Computed values

compound, symmetry, system, observed, functional, remark, result
rock-salt LaBi, -, -, -, vdW-DF2, -, average DOS within approximately ±0.4 eV of the Fermi level 0.167 states/eV per atom
TiCo2Ge, Pm-3m, -, "TiCo2Ge (Fm-3m): saturation moment per atom 0.4975 μB (polycrystal, 2 K, SQUID-VSM saturation magnetization)", PBEsol, -, total magnetic moment per atom 0.41 Bohr magnetons per atom
Tl2TeCl4Br2, I4/mmm, -, -, HSE06, -, calculated bandgap 2.94 eV
ordered Si0.5Ge0.4Sn0.1, Imm2, at 6 GPa, -, evGW0@r2SCAN, -, calculated smallest valence-to-conduction band gap at the same k-point 0.479 eV
CsMnFeO6, P-31c, -, -, PET-OMat-S (machine-learned potential), not the ground state, cell volume per atom 16.3 A^3/atom
Cs3RbGa4H4, Pm, -, -, r2SCAN, -, average DOS within approximately ±0.4 eV of the Fermi level 0.240 states/eV per atom
YScGaN3, Imm2, at 10 GPa, -, r2SCAN, -, orientationally averaged effective hole mass (harmonic average) 0.494 mₑ
VNi3Se4, P-42m, -, -, PBEsol, -, average DOS within approximately ±0.4 eV of the Fermi level 0.856 states/eV per atom; relative energy E_rel (reference: P-43m ordering) 101.8 meV/atom
OCl2, I41/amd, -, -, r2SCAN+D3(BJ), -, cell volume per atom 21.2 A^3/atom
NiCo6Al, P4/mmm, -, -, r2SCAN, -, average DOS within approximately ±0.2 eV of the Fermi level 0.799 states/eV per atom; spin polarization near EF -68.88 %; G_VRH 69.96 GPa; E_Hill 185.9 GPa; C11 201.4 GPa; C12 174.7 GPa
NiTlS, C2/m, -, -, r2SCAN+rVV10, "doubtful: the average over energy may be far from the value at the Fermi level itself, and can even change the other way", average DOS within approximately ±0.2 eV of the Fermi level 0.349 states/eV per atom
Pt3SiGe4, Pm, -, -, r2SCAN, -, average DOS within approximately ±0.2 eV of the Fermi level 0.288 states/eV per atom; G_VRH 40.86 GPa; E_Hill 110.5 GPa; νH 0.353; isotropic aggregate VP 4.126 km/s; polycrystalline transverse sound velocity 1.968 km/s